HSE06 run on Pb3Sn3S2Se4 [P-3m1] finished: heat of formation = -0.47 eV per atom
PBEsol run on intermetallic La2Cu2AlGa5 [Amm2] finished: heat of formation = -0.55 eV per atom
r2SCAN run on TlNbO4 [P2/c] finished: heat of formation = -2.09 eV per atom
BEEF-vdW run on Sr2CaMgCu4P4 [C2/m] (remark: doubtful: it includes the strain energy of another functional's geometry) finished: heat of formation = -0.72 eV per atom
MACE-MPA-0+D3(BJ) (machine-learned potential) run on C2H4N2O2 [P21/c] finished: heat of formation = -0.58 eV per atom; vs observed: formation enthalpy -331 kJ/mol (from enthalpy of combustion)
PBEsol run on intermetallic Mg3La4Sn [R-3m] finished: heat of formation = -0.29 eV per atom
PET-OMat-S (machine-learned potential) run on layered LiTiS2 [P-3m1] finished: heat of formation = -1.44 eV per atom
BLYP run on lanthanum yttrium lithium oxide La2YLi3O6 [C2/m] (remark: doubtful: it includes the strain energy of another functional's geometry) finished: heat of formation = -3.01 eV per atom
PBEsol run on YIn3Ge4O14 [R-3m] finished: heat of formation = -2.00 eV per atom
MS1 run on intermetallic Ru2CoSn [F-43m] (remark: doubtful: it includes the strain energy of another functional's geometry) finished: heat of formation = 0.10 eV per atom
PET-OMAD-S (machine-learned potential) run on Mg5Zn2Se3Te4 [R3m] finished: heat of formation = -0.85 eV per atom
PBEsol run on Mn6N [P-31m] finished: heat of formation = -0.21 eV per atom
MACE-MPA-0 (machine-learned potential) run on intermetallic Zr3Ru2Cu [P4/mmm] finished: heat of formation = -0.45 eV per atom
r2SCAN+rVV10 run on MnNiZn6 [I4/mmm] (remark: doubtful: it includes the strain energy of another functional's geometry) finished: heat of formation = -0.12 eV per atom
r2SCAN run on niobium indium aluminum carbide Nb4InAlC2 [P-6m2] finished: heat of formation = -0.59 eV per atom
r2SCAN run on Ba2CaB6O12 [R-3] finished: heat of formation = -2.95 eV per atom
PBEsol run on LaCuGe [P63/mmc] finished: heat of formation = -0.67 eV per atom
PET-OMat-S (machine-learned potential) run on hafnium titanium molybdenum germanide HfTi3Mo2Ge4 [Amm2] finished: heat of formation = -0.55 eV per atom
HSE06 run on Na2LiSbSe4 [I-4] (remark: doubtful: it includes the strain energy of another functional's geometry) finished: heat of formation = -0.83 eV per atom
HSE06 run on intermetallic Cd2LaNi [Cmcm] (remark: doubtful: it includes the strain energy of another functional's geometry) finished: heat of formation = -0.39 eV per atom
BLYP run on Ti4B3C [Pm-3m] (remark: doubtful: it includes the strain energy of another functional's geometry) finished: heat of formation = -0.48 eV per atom
r2SCAN+rVV10 run on gold manganese sulfide Au4MnS4 [I-42m] finished: heat of formation = -0.03 eV per atom
r2SCAN run on silver zirconium tungsten oxide Ag2ZrWO6 [R3] finished: heat of formation = -2.07 eV per atom
LAK run on intermetallic La5Ag4Al [P4/mmm] (remark: doubtful: it includes the strain energy of another functional's geometry) finished: heat of formation = -0.25 eV per atom